Calculated properties

r²SCAN run on UAuCsNTe (P4/nmm) finished: volume = 26.9 Å³/atom
r2SCAN+rVV10 run on thorium orthosilicate (I41/amd) finished: energy of formation = -3.67 eV/atom; vs measured: formation enthalpy -2117.5 kJ/mol (thorite, 298.15 K)
r²SCAN run on ZnNiSb2 (P-3m1) finished: volume = 19.7 Å³/atom
r²SCAN run on CsHAs2O6 (I-4) finished: density = 2.84 g/cm³, energy above competing phases = 93 meV/atom, cohesive energy = 3.95 eV/atom
PBE run on MoHfSi (Pnma), without spin polarization finished: shear modulus = 104 GPa, Young's modulus = 263 GPa
r2SCAN linear response, mean field run on cubanite (CuFe2S3) (Pnma) finished: mean-field Néel temperature by linear response = 1438 K
r2SCANh run on Ta2TiZnO8 (P2) finished: computed least direct gap = 4.19 eV, density = 7.64 g/cm³, energy above competing phases = 10 meV/atom
PBE run on ReMoB (P4/mbm) finished: shear modulus = 156 GPa, Young's modulus = 405 GPa
r2SCAN+rVV10 run on CoCsCl4 (P21/c) finished: volume = 25.5 Å³/atom
r2SCAN+rVV10 run on RbCsS (P-62m) finished: net moment = 0.00 μB/atom
r2SCAN+rVV10 run on BaAg2SnSe4 (I222) finished: net moment = 0.00 μB/atom
r²SCAN run on strontium orthosilicate (Pnma) finished: net moment = 0.00 μB/atom
PBE run on Be6Pt3Ce (P63/m) finished: energy of formation = -0.64 eV/atom
HSEsol run on AgGaTe2 (I-42d) finished: energy of formation = -0.37 eV/atom; vs measured: formation enthalpy -140.2 kJ/mol
r²SCAN run on cobalt monogermanide (Pnma) finished: density = 8.37 g/cm³, cohesive energy = 4.41 eV/atom; vs measured: CoGe (Ni3Sn4 type, C2/m): density 8.24 g/cm³ (pycnometric)
r2SCAN+rVV10 run on ScRbS2 (R-3m) finished: bulk modulus = 55 GPa
r2SCAN+rVV10 run on Sb3S4I (P21/m), no spin finished: computed band gap = 1.26 eV
r²SCAN run on Cr5Fe3S12 (P3) finished: energy of formation = -0.82 eV/atom
r2SCAN+rVV10 run on Rh2MnTeSe3 (Imm2) finished: computed band gap = 0.41 eV
r²SCAN run on Li10CuO8 (P1) finished: computed least direct gap = 1.11 eV
r²SCAN run on Tc6N (P-31m) finished: net moment = 0.00 μB/atom
r²SCAN run on Cr5CoS8 (P-1) finished: net moment = 0.00 μB/atom
PBE against the same structure run on hexagonal cesium nickel trifluoride (P63/mmc), compare: structure finished: energy in PBE above the lower structure in its try's report = -9 meV per atom
r²SCAN run on calcium sulphate (P-43m) finished: volume = 13.2 Å³/atom; vs measured: CaSO4 (Cmcm): volume 12.73 Å³/atom (diffraction)
r2SCAN+U, with Eu²⁺ and U = 5 eV run on EuICl (P4/nmm) finished: position of the lowest empty 4f level by r2SCAN+U = 11.0 eV, position of the highest filled 4f level by r2SCAN+U = 0.5 eV
r²SCAN run on perovskite YbRbF3 finished: net moment = 0.02 μB/atom
r²SCAN run on ordered K0.4Na0.6VO2 (R-3m) finished: computed least direct gap = 0.62 eV
HSE06 run on BaMgSe2 (R-3m) finished: computed band gap = 2.60 eV
r2SCAN+U+rVV10 run on LaY4CoI8 (P4/m) finished: density = 4.73 g/cm³, energy above competing phases = 87 meV/atom
optB86b-vdW run on InBiBr4 (I41/a) finished: energy of formation = -0.64 eV/atom
r2SCAN+rVV10 run on BaC6 (P63/mmc) finished: net moment = 0.00 μB/atom
r2SCAN+rVV10 run on AuCuK2Cl6 (P21) finished: volume = 24.6 Å³/atom